Simulation summary

crystal; symmetry; system; theory; remark; ω_max(Γ) [1/cm]; experimental value
rhombohedral graphite (C); R-3m; external pressure of 2 GPa; r2SCAN+rVV10; without LO-TO splitting; 1600; C (diamond, Fd-3m) at ambient pressure: highest zone-centre phonon 1331 cm⁻¹ (Raman)
ReHf; Pm-3m; -; vdW-DF3-opt2; without LO-TO splitting; 170; -
Nb2Mn; I4/mmm; -; DFT (r2SCAN); without LO-TO splitting; 269; -
InAgSe2; R-3m; -; hybrid DFT (HSE06); without LO-TO splitting; 180; InAgSe2 (I-42d): highest zone-centre phonon 219 cm⁻¹ (single crystal, polarised far-infrared reflectivity at room temperature)
AlGa3InSb5; R3m; +1% equibiaxial strain in (0001); PET-OMat-S (machine-learned potential); without LO-TO splitting; 306; -
W; Pm-3n; -1.2% biaxial strain in the (110) plane; DFT (PBEsol); without LO-TO splitting; 267; -
AlLa2SrC; P4/mmm; -; MACE-MPA-0 (machine-learned potential); without LO-TO splitting; 284; -
Zn4HgCdSe6; P3m1; -; DFT (PBEsol); without LO-TO splitting; 234; -
In3Al2SbS6; C2/m; -; DFT (r2SCAN); without LO-TO splitting; 338; -
Zn2CdMgBa2Se6; C2/m; -0.8% equibiaxial strain in (010); DFT (PBEsol); without LO-TO splitting; 252; -
SnCo2Sc; Fm-3m; +1.5% equibiaxial strain in (001); DFT (PBEsol); without LO-TO splitting; 271; -
In2TeS4; C2/m; -; DFT-LDA; without LO-TO splitting; 349; -
geversite (PtSb2); -; -2.25% equibiaxial strain in (001); SevenNet-0 (machine-learned potential); without LO-TO splitting; 162; unstrained PtSb2 (Pa-3): highest zone-centre phonon 202 cm⁻¹ (single crystal, 295 K, far-infrared reflectivity)
Sr2Bi2O2S3; C2/m; -; DFT (PBEsol); without LO-TO splitting; 560; -
Pd2LaSbAs; Cmcm; in the unit cell of LaMn2SbAs; DFT (PBEsol); without LO-TO splitting; 234; -
B82-AlZr2; -; -; hybrid DFT (HSE06); without LO-TO splitting; 306; -